| formula | space group | case | theory | result | experimental value |
|---|---|---|---|---|---|
| AlBN2 | P3m1 | -3% biaxial strain in the (0001) plane | r2SCAN meta-GGA | a 2.756 angstrom; length of lattice vector c 18.82 angstrom; theoretical density 3.532 g cm⁻³; average nearest-neighbour interatomic distance 1.650 angstrom; shortest N–neighbor distance in the first coordination shell 1.518 angstrom; largest N–ligand distance in the first coordination shell 1.885 angstrom | - |
| Pb2TiSnO6 | Pmm2 | - | DFT (PBEsol) | a 3.994 angstrom; b lattice parameter 7.933 angstrom; length of lattice vector c 4.138 angstrom; theoretical density 8.575 g cm⁻³; average nearest-neighbour interatomic distance 2.047 angstrom | - |
| MgCdZn4O6 | P2/m | -1.6% biaxial strain in the (001) plane | r2SCAN meta-GGA | a 5.272 angstrom; b lattice parameter 3.019 angstrom; length of lattice vector c 7.614 angstrom; theoretical density 6.772 g cm⁻³; average nearest-neighbour interatomic distance 2.124 angstrom; shortest Mg–neighbor distance in the first coordination shell 2.135 angstrom | - |
| NiDySb | F-43m, no. 216 | - | DFT (PBEsol) | a 6.272 angstrom; theoretical density 9.234 g cm⁻³; average nearest-neighbour interatomic distance 2.716 angstrom | a = 6.308 Å (diffraction) |
| VScBr<sub>6</sub> | P-31m, no. 162 | -1% uniaxial strain along [1-100] | rVV10 | a 6.482 angstrom; length of lattice vector c 6.398 angstrom; theoretical density 4.077 g cm⁻³; average nearest-neighbour interatomic distance 2.586 angstrom; shortest V–neighbor distance in the first coordination shell 2.574 angstrom; largest V–ligand distance in the first coordination shell 2.576 angstrom | - |
| IrRu<sub>4</sub> | P-3m1, no. 164 | -1% uniaxial strain along [0001] | DFT (PBE) | a 2.734 angstrom; length of lattice vector c 21.37 angstrom; theoretical density 14.31 g cm⁻³; average nearest-neighbour interatomic distance 2.644 angstrom; shortest Ir–neighbor distance in the first coordination shell 2.671 angstrom; largest Ir–ligand distance in the first coordination shell 2.740 angstrom | - |
| TiBa<sub>2</sub>OF<sub>6</sub> | Cc, no. 9 | - | DFT (PBEsol) | a 11.38 angstrom; b lattice parameter 9.268 angstrom; length of lattice vector c 7.193 angstrom; theoretical density 4.942 g cm⁻³; average nearest-neighbour interatomic distance 2.156 angstrom; angle β between the conventional lattice vectors a and c 126.7 deg | a = 11.446, b = 9.304, c = 7.252 Å (diffraction structure refinement, on the paper's own axes) |
| NiCoSi<sub>4</sub> | P4/mmm, no. 123 | -1% biaxial strain in the (001) plane | DFT (PBEsol) | a 3.733 angstrom; length of lattice vector c 5.404 angstrom; theoretical density 5.071 g cm⁻³; average nearest-neighbour interatomic distance 2.295 angstrom; shortest Co–neighbor distance in the first coordination shell 2.290 angstrom; largest Co–ligand distance in the first coordination shell 2.290 angstrom | - |